DFT results

CdCsInTe3 (space group C2/c, no. 15) by LDA (remark: it relaxed far from the starting structure) => computed E_gap 1.22 eV [expt.: band gap = 1.78 eV (direct)]
antifluorite GeMg2, at the r2SCAN geometry by G0W0@r2SCAN, plus r2SCAN's shift by spin-orbit coupling => computed E_gap 0.69 eV [expt.: band gap = 0.55 eV (cubic)]
Cl3Sc (space group R-3, no. 148) by B3LYP (remark: it relaxed far from the starting structure) => computed E_gap 5.70 eV
marcasite-type P2Ru, at the r2SCAN geometry by G0W0@r2SCAN => computed E_gap 0.95 eV [expt.: optical gap = 0.8 eV (single crystal, 298 K, contains 0.85 wt% Sn from flux, optical absorption edge)]
orthorhombic CaCl2 (space group Pnnm) by B3LYP => computed E_gap 7.05 eV [expt.: band gap = 10.5 eV (single crystal, XPS and quantum yield)]
Ba2B6O9(OH)4 (space group P21) by RPBE => computed E_gap 5.26 eV
spinel N4Sn3, at the r2SCAN geometry by G0W0@PBE => computed E_gap 1.36 eV [expt.: band gap = 1.55 eV (γ, spinel)]
OSTh (space group P4/nmm, no. 129) by r2SCANh => computed E_gap 2.13 eV [expt.: band gap = 2.22 eV (single crystal, single-crystal optical absorption)]